compound; symmetry; system; theory; V/N [Å³/atom]; observed
VPdS₂; P-6m2; -; DFT (LDA); 14.8; -
Al₉In₃N₂; P-3m1; -; PET-MAD-S 1.6 (machine-learned potential); 17.3; -
Co2SiGe; P21; -; DFT-HSE06; 11.1; -
Zn₅HgSe₃Te₃; P3m1; -; DFT-HSE06; 27.0; -
ScB12; Fm-3m; at 6 GPa; WC; 7.5; ScB12 (Fm-3m) at ambient pressure: volume = 7.80 Å³/atom (diffraction)
Ta5Cr2; C2/m; -; DFT-PBEsol; 15.8; -
BaYPdNiO₅; P4mm; external pressure of 7.5 GPa; SOGGA; 11.9; -
In₃GaS₄; Cm; -1% biaxial strain parallel to (100); r2SCAN+D3(BJ); 24.8; -